Simulation summary

* WSi3O8 [Immm]: BLYP (remark: doubtful: it includes the strain energy of another functional's geometry) E_form -2.22 eV atom⁻¹
* Ag2HgCl2Br2 [C2]: Hartree-Fock (remark: doubtful: it relaxed to a cell whose proportions differ from the given one's by over 8%) atomic volume 39.7 Å3/atom
* BaSrCl4 [P4/mmm, No. 123]: PBEsol Γ-point frequency of the computational cell's topmost phonon branch 202.7 cm^-1, formation energy referenced to the Fm-3m phases of SrCl2 and BaCl2 6.790 meV atom⁻¹
* antimony selenobromide [P21/m, No. 11]: vdW-DF3-opt2 E_form -0.55 eV atom⁻¹
* Ti2WPd [P4/mmm]: PBEsol atomic volume 15.4 Å3/atom
* CdTiBr6 [R-3, No. 148]: r²SCAN hole conductivity effective mass (directional harmonic mean) 0.981 m₀
* LiYAuTl [F-43m, No. 216]: HSEsol (remark: doubtful: the gap is so narrow that the bands may be crossed or inverted) calculated direct band gap 1.272 eV
* KBaSF [P4/nmm, No. 129]: PBEsol static dielectric constant 15.0
* Ba2BiNbO6 [C2/m, No. 12]: HSE06 calculated band gap E_g 3.09 eV [expt.: Ba2BiNbO6 (double perovskite, R-3): band gap 2.8 eV (film, 300 K, UV-vis-NIR absorption)]
* WPtHg [P4/nmm], on the lattice of WPtAg: HISS N(E) within ~0.2 eV of E_F 0.373 states/eV per atom
* SnGe7 [Pmm2]: HSE06 atomic volume 24.4 Å3/atom
* Y4AlGa3O12 [P-1, No. 2]: HISS calculated band gap E_g 7.60 eV
* Al3B2As5 [I-4m2]: PBEsol E_form -0.10 eV atom⁻¹
* MgAgGaTe3 [Cm, No. 8]: r²SCAN calculated band gap E_g 0.58 eV
* Sn2CSi5 [P-42m, No. 111]: SevenNet-0 (machine-learned potential) B_0 75 GPa
* MoNb3C2N2 [P3m1, No. 156]: WC N(E) within ~0.2 eV of E_F 0.310 states/eV per atom
* ScCdNi4 [F-43m, No. 216], uniaxial strain ∥ [001]: -2%: r²SCAN ρ 8.296 g/cm^3, avg. NN distance r_NN 2.516 Å, shortest Ni–X distance (X in the first shell) 2.384 Å, longest Ni bond length in the first coordination shell 2.435 Å, ⟨ε_⊥⟩ 0.675 %
* PdPtBr6 [R-3]: r²SCAN (remark: doubtful: a missing or small moment may come from starting with too little spin, or none) lowest Γ-point phonon frequency excluding acoustic modes (imaginary reported as negative) 58.47 cm^-1
* fluorite-type PtSn2 [Fm-3m, No. 225], (110) plane strained biaxially by +2.4%: PBEsol atomic volume 22.9 Å3/atom [expt.: unstrained PtSn2 (Fm-3m): volume 22.25 Å³/atom (diffraction)]
* Ba2ZnO3 [Cmc21, No. 36]: rigid-ion Morse (force field) (remark: doubtful) atomic volume 19.0 Å3/atom [expt.: Ba2ZnO3 (C2/c): volume 17.36 Å³/atom (diffraction)]
* YNbO4 [P2/c], +1.2% uniaxial strain along [100]: HSE06 calculated band gap E_g 5.04 eV [expt.: unstrained YNbO4 (C2/c): optical gap 4.4 eV (luminescence excitation spectrum)]
* TaCu3 [P4/mmm]: LDA atomic volume 12.5 Å3/atom
* ScKSe2 [R3m, No. 160]: r²SCAN calculated band gap E_g 1.92 eV
* AgPbBr3 [Pm], +2.4% biaxial strain in the (001) plane: PBEsol lowest Γ-point phonon frequency excluding acoustic modes (imaginary reported as negative) 19.16 cm^-1, average ε_∞ 4.622, directionally averaged long-wavelength refractive index 2.150